We ran r2SCAN+rVV10 on anti-PbCl2-type Cs2Se and found that its ΔHf is -1.3 eV atom⁻¹.
When the (010) surface of ZrTa2C2 in Immm is calculated with r²SCAN, the electron work function is 3.8 eV.
When Sm2Pt2O7 in Fd-3m is calculated with HSE (remark: 4f levels left out), the calculated smallest direct band-gap energy Eg,dir is 3.31 eV and the calculated band gap with SOC is 2.75 eV.
When Ag2MgSiSe4 in #31 is calculated with HSE, the calculated bandgap is 2.0 eV.
When Ga4SnO8 in C2/m is calculated with r2SCAN for the defects, against the other code's G0W0 band edges, the p-type limit of EF − EV(G0W0) is 2.74 eV and the n-type pinning energy below the G0W0 conduction band minimum is 0.31 eV.
When FeO in I-4m2 is calculated with r2SCAN+U, the V/N is 12 Å³ per atom. Experimentally, FeO (R-3m) has a volume of 10.05 Å³/atom (10 K, diffraction).
When a (21-32) slab of Ti3MoIr2 in #164 is calculated with r²SCAN, the surface formation energy is 3.0 J/m2.
When a (0 0 1) slab of Na7LiSr8Mn8H48 in #8 is calculated with r²SCAN (remark: may be polar), the surface formation energy is 0.4 J/m2.
When a neutral missing Se atom in Cu2SiSe3 in #9 is calculated with r2SCAN+rVV10, the vacancy-induced change in total magnetic moment is 0.00 μ_B.
We ran r²SCAN on a (1 1 2) slab of Ti5GeSi2 in #140 and found that its electron work function is 3.4 eV.
When MgO in Fm-3m is calculated with r²SCAN, the volumetric mass density is 3.60 g cm⁻³, the formation energy ΔEcp relative to the most competing phases is -1570 meV/atom and the cohesive energy per atom is 5.25 eV atom⁻¹. When it is measured, the density is 3.6 g/cm³ (periclase, specific gravity) and the cohesive energy is 239 kcal/mol, or 5.18 eV per atom.
When MgCl2·2H2O in C2/m is calculated with r2SCAN+rVV10, the rigidity modulus is 13 GPa and the Young's modulus of elasticity is 34 GPa.